paraelectric hexagonal YMnO3 (P63/mmc), -1% biaxial strain in the (10-10) plane / GGA-PBE / volume 12.6 Å³/atom [measured: unstrained YMnO3 (P63cm): volume = 12.52 Å³/atom (200 K, diffraction)]
Ge₃Si₇ (Cm, #8), -1.6% uniaxial strain along [010] / Tersoff (force field) / volume 20.6 Å³/atom
CsCl-type RhMg / GGA-PBE / volume 15.2 Å³/atom [measured: volume = 14.88 Å³/atom (diffraction)]
Pb₂SnHfO₆ (R3m, #160), -1.5% uniaxial strain along [11-20] / PET-MAD-S 1.6 (machine-learned potential) / volume 14.0 Å³/atom